DFT results

When hexagonal WOs3B6 (space group P-6m2, hexagonal) is calculated with r²SCAN, the ΔH_f is -0.28 eV/atom.
When the (0001) surface of Al3RuO6 (space group R-3) is calculated with r²SCAN, the surface energy is 1.59 J/m².
When tetragonal Ba3In2O6 (space group I4/mmm, tetragonal) is calculated with HSE, the theoretical bandgap energy is 2.14 eV. Measurements on it find a band gap of 2.8 eV (tetragonal, powder).
When tetragonal Be4ZrN4 (space group I4/m, tetragonal) is calculated with r²SCAN, the volume per atom is 7.9 A^3/atom.
We ran r²SCAN on Ag3Cd2ScSn12Te18 (space group P2/m) and found that its ΔH_f is -0.32 eV/atom.
We ran r²SCAN+rVV10 on rhombohedral IrB6O12 (space group R-3, rhombohedral) and found that its mass density is 3.38 g/cm3, its decomposition energy (negative if stable) is 140 meV/atom and its cohesive energy E_c is 6.25 eV/atom.
We ran r²SCAN+U+rVV10 on the (21-30) surface of CuGeO3 (space group P-62m) and found that its surface energy is 0.29 J/m².
When δ-Pd2Al3 is calculated with r²SCAN, the volume per atom is 15.9 A^3/atom.